Task: estimate the r2SCAN meta-GGA result for Cs2KSnOF5 (I4mm) (uniaxial strain ∥ [110]: -0.8%).
Answer: average volume per atom 20 Å³/atom

Task: estimate the DFT (PBEsol) result for cobalt digermanide (C2/m) (+3% biaxial strain parallel to (001)).
Answer: average volume per atom 15 Å³/atom

Q: What does rev-vdW-DF2 give for AlGa5N5As (P-6m2)?
A: The average volume per atom is 15 Å³/atom.

Q: What does HSE12s give for Sr3Tl (P4/mmm)?
A: The average volume per atom is 46 Å³/atom.

Q: What does CHGNet 0.3.0 (machine-learned potential) give for AgGe2Te3 (C2/c) (+2% biaxial strain parallel to (010))?
A: The average volume per atom is 27 Å³/atom.

Q: What does r²SCAN+D3(BJ) give for AgSb2Se4 (R-3m)?
A: The average volume per atom is 25 Å³/atom.

Task: estimate the MACE-MPA-0 (machine-learned potential) result for 27H-silicon carbide (uniaxial strain ∥ [11-20]: +1%).
Answer: average volume per atom 11 Å³/atom
Experiment gives unstrained SiC (R3m) a volume of 10.33 Å³/atom (diffraction).

Task: estimate the SevenNet-0 (machine-learned potential) result for Fe2Sb3 (R-3c) (+1.5% biaxial strain parallel to (0001)) (remark: doubtful: it relaxed to a cell whose proportions differ from the given one's by over 8%).
Answer: average volume per atom 20 Å³/atom

Q: What does HSE06+D3(BJ) give for C30H32N2O2 (P-1) (at 3 GPa) (remark: doubtful: the cell isn't fully relaxed)?
A: The average volume per atom is 7 Å³/atom.
Measurements on C30H32N2O2 (P-1) at ambient pressure find a volume of 9.14 Å³/atom (293 K, diffraction).

Task: estimate the r2SCAN meta-GGA result for Y3GaSe2 (Immm).
Answer: average volume per atom 25 Å³/atom

Q: What does vdW-DF2 give for tantalum diselenide (R-3m) (uniaxial strain ∥ [1-100]: +1.6%)?
A: The average volume per atom is 26 Å³/atom.
As measured, unstrained TaSe2 (P63/mmc) has a volume of 21.58 Å³/atom (diffraction).

Task: estimate the r2SCAN meta-GGA result for SnGe3Si10 (R3m).
Answer: average volume per atom 22 Å³/atom

Q: What does PET-OMAD-S+D3(BJ) (machine-learned potential) give for ilmenite-type zinc metagermanate?
A: The average volume per atom is 10 Å³/atom.

Q: What does DFT (PBEsol) give for Sn3SeTe2 (I4/mmm) (at 3 GPa)?
A: The average volume per atom is 28 Å³/atom.

Task: estimate the DFT (PBEsol) result for Nb2Co7 (C2/m) (+1.6% biaxial strain in the (100) plane).
Answer: average volume per atom 12 Å³/atom

Q: What does MACE-MPA-0 (machine-learned potential) give for MgPb3SnS5 (R3m)?
A: The average volume per atom is 25 Å³/atom.